Computed values

1. GeSiCSn [Cc], pressure: 2.5 GPa: DFT (PBEsol) (remark: without LO-TO splitting) highest optical phonon frequency at Γ 768 cm⁻¹
2. Hg2Cd3S2Te3 [Imm2]: DFT (LDA) heat of formation -0.3 eV atom⁻¹
3. Mo [Im-3m], uniaxially strained by +1.5% along [001]: PBEsol+DMFT theoretical E_g 0.0 eV; vs experiment: unstrained Mo (Im-3m): band gap = 0 eV (a metal, no gap)
4. In4AsBi3 [P-43m]: rev-vdW-DF2 lowest q = 0 optical phonon frequency ν_opt (minus sign if imaginary) 18.24 cm⁻¹
5. MgZr3N [Pmmm]: MACE-MPA-0 (machine-learned potential) bulk modulus B_0 93 GPa
6. Ti2MgO4 [Cmcm]: HISS (remark: doubtful: it relaxed to a cell whose proportions differ from the given one's by over 8%) theoretical E_g 0.0 eV
7. L12 Ir3Ta, pressure: 4 GPa: rSCAN density of electronic states g(E) within roughly 0.2 eV on either side of the Fermi level 0.312 states/eV per atom, average band velocity magnitude at E_F 6.714 10⁵ m/s
8. Zn4BeSeTe4 [Imm2], biaxially strained by -1.5% in the (001) plane: DFT (r2SCAN) static dielectric constant ε_0 10
9. In2Rh2LaB [P4/mmm], lattice fixed to that of LaCo2In2B: DFT (r2SCAN) density of electronic states g(E) within roughly 0.2 eV on either side of the Fermi level 0.739 states/eV per atom
10. GaMn2Ti [Fm-3m]: OFR2 (remark: doubtful) magnetic moment per atom 0.7 μ_B/atom
11. In2TeSe [P4mm]: optB88-vdW θ_D from elastic constants 159.7 K
12. Si2Ge3C [Imm2]: hybrid DFT (HSE06) (remark: without LO-TO splitting) highest optical phonon frequency at Γ 671 cm⁻¹
13. rhombohedral KNbO3 [R3m], -1% biaxial strain in the (0001) plane: DFT (r2SCAN) volume per atom 13 Å³ per atom; vs experiment: unstrained KNbO3 (P4mm): volume = 12.98 Å³/atom (diffraction)
14. Zr3Sc [P4/mmm]: DFT (PBEsol) elastic tensor component C13 71.54 GPa, elastic tensor component C33 98.32 GPa, elastic tensor component C44 43.93 GPa, direction-averaged ω_p 4.238 eV, ω_p (basal plane) 4.366 eV, c-axis unscreened plasma energy 3.971 eV
15. Sr2Zn2GeSn [P-6m2]: MACE-MPA-0 (machine-learned potential) elastic tensor component C44 29.73 GPa, Poisson's ratio from the Hill-averaged bulk and shear moduli 0.249, polycrystalline P-wave velocity 3.925 km/s, speed of sound (shear waves, polycrystal) 2.270 km/s, θ_D from elastic constants 250.3 K
16. VTiCSi [Pmm2]: DFT (PBEsol) lowest q = 0 optical phonon frequency ν_opt (minus sign if imaginary) 28.00 cm⁻¹
17. ZnCu2GeTeSe3 [Cm]: hybrid DFT (HSE06) theoretical E_g 0.7 eV
18. RuLa2Se [R-3m]: SOGGA theoretical E_g 0.0 eV
19. Ga2CaSiP3N [Cm]: DFT (r2SCAN) ρ_calc 3.541 g/cm3, nearest-neighbor distance averaged over all atoms 2.067 Å, a-axis length 8.274 Å, cell parameter along the b axis 7.564 Å, c-axis lattice parameter 6.050 Å, conventional unit cell angle β 128.8 deg
20. Co3Ni [Pm-3m], lattice fixed to that of MoCo3: DFT (r2SCAN) lowest q = 0 optical phonon frequency ν_opt (minus sign if imaginary) 174.8 cm⁻¹
21. CsLiCdO2 [C2/m]: DFT (r2SCAN) volume per atom 17 Å³ per atom
22. Tl2Cu2STe3 [C2]: optB88-vdW heat of formation -0.2 eV atom⁻¹
23. ScNaSSe [P3m1]: DFT (r2SCAN) lowest q = 0 optical phonon frequency ν_opt (minus sign if imaginary) 109.8 cm⁻¹
24. Rb3SeO4F [P-43m]: WC volume per atom 21 Å³ per atom